With r2SCAN+rVV10, we obtain for monoclinic Tl3BSe3 (space group P21/m) an atomic volume of 27.1 Å^3/atom. When it is measured, the volume is 27.18 Å³/atom (diffraction).

With r2SCAN, we obtain for triclinic iron titanium oxide Fe4Ti2O9 (space group P-1) a Curie temp. of 385 K, a mean-field critical temperature of 679 K, a paramagnetic Curie–Weiss temperature of -179 K, a magnon bandwidth of 123 meV, a spin wave stiffness D of 209 meV Å² and an exchange stiffness A of 4.3 pJ/m.

Calculations on monoclinic sodium cerium palladium selenide NaCePdSe3 (space group P21/m) with r2SCAN+rVV10 yield a small-sphere absorption in water over the 400–700 nm range of 13 μm²/μm³ and a small-sphere absorption in water over the 700–1350 nm range of 6.3 μm²/μm³.

With r2SCAN, we obtain for cubic strontium palladium silicide SrPd4Si12 (space group Im-3) a wavelength of the reflectance dip of 680 nm and a reflectivity at the dip of 51 %.